According to LDA, Sr2CaHf2O7 (I4mm) has a theoretical lowest direct band-gap energy E_dir of 3.750 eV.

At the MACE-MPA-0 (machine-learned potential) level, the Ir-Rh-Co compound IrRhCo₂ (P2/m) shows a cell volume per atom of 13.4 Å³/atom.

According to PBEsol, YTaO4 (P-4m2) (at 2.5 GPa) has a theoretical VBM–CBM gap of 2.30 eV. In experiments on YTaO4 (phase not stated) at ambient pressure, the optical gap is 5.2 eV (luminescence excitation spectrum).

At the PBEsol level, potassium scandium titanium oxide (KScTi₂O₆) (I4̄2m) shows a crystallographic density Dx of 4.202 g/cm3, an average nearest-neighbor distance of 2.040 Å, an a of 5.287 Å, a unit-cell edge length c of 7.796 Å and an average nearest-neighbor distance at the 12-coordinate Sc site of 2.686 Å.

According to SevenNet-l3i5+D3(BJ) (machine-learned potential), Ga₆SeS₅ (Cm) (remark: without LO-TO splitting) has an ω_max(Γ) of 325 cm-1.

At the PBE level, yttrium niobate (P2₁/c) (under uniaxial strain of +2.4% in the [001] direction, other dimensions fixed) shows a theoretical lowest direct band-gap energy E_dir of 2.089 eV. Experiment gives unstrained YNbO4 (monoclinic fergusonite, C2/c) a band gap of 4.55 eV (powder, UV-vis diffuse reflectance).

At the PET-OMat-S (machine-learned potential) level, indium gallium nitride (InGaN₂) (Cm) (under uniaxial strain of +1.6% in the [100] direction, other dimensions fixed) shows a strain-induced change in total energy of 2.567 meV/atom and a uniaxial stress (tension positive) of 3.694 GPa.

At the revPBE level, Pb₂Cs₂F₃Br₃ (Pmm2) shows a theoretical lowest direct band-gap energy E_dir of 3.048 eV.

At the PBE level, the Be-Fe-Ni compound BeFeNi₂ (P4/mmm) shows a net magnetization of 0.79 μ_B/atom.

According to r²SCAN, tungsten zirconium nitride (W₄ZrN₅) (I4/m) (3 GPa) has a density of states N(E) averaged over approximately EF ± 0.2 eV of 0.327 states/eV per atom.

At the LDA level, MnFeNi6 (P4/mmm) (+3% uniaxial strain along [001], other dimensions held) shows a net magnetization of 1.16 μ_B/atom.

At the r2SCAN+rVV10 level, ilmenite-type magnesium metasilicate (under uniaxial strain of +2% in the [0001] direction, other dimensions fixed) (remark: without LO-TO splitting) shows an ω_max(Γ) of 783 cm-1. Experimentally, unstrained MgSiO3 (R-3) has a highest zone-centre phonon of 802 cm⁻¹ (powder, 293 K, Raman spectroscopy).

At the MACE-MPA-0 (machine-learned potential) level, hafnium cobalt carbide (HfCo₃C₂) (P6/mmm) shows a cell volume per atom of 9.5 Å³/atom.

At the SevenNet-0 (machine-learned potential) level, tetragonal strontium zirconate (I4/mcm) shows a cell volume per atom of 14.4 Å³/atom. As measured, SrZrO3 (Pnma) has a volume of 13.79 Å³/atom (diffraction).

At the EAM (force field) level, the Co-Pd-Ni compound Co₃Pd₂Ni₂ (R3m) (ε_biax = +0.8% in the (0001) plane) shows a strain-induced change in total energy of 1.424 meV/atom and an average in-plane normal stress (+ tensile, − compressive) of 2.253 GPa.

According to PBEsol, ZrBeCTe (R3m) (remark: doubtful: it includes the strain energy of another functional's geometry) has a formation enthalpy of 0.30 eV per atom.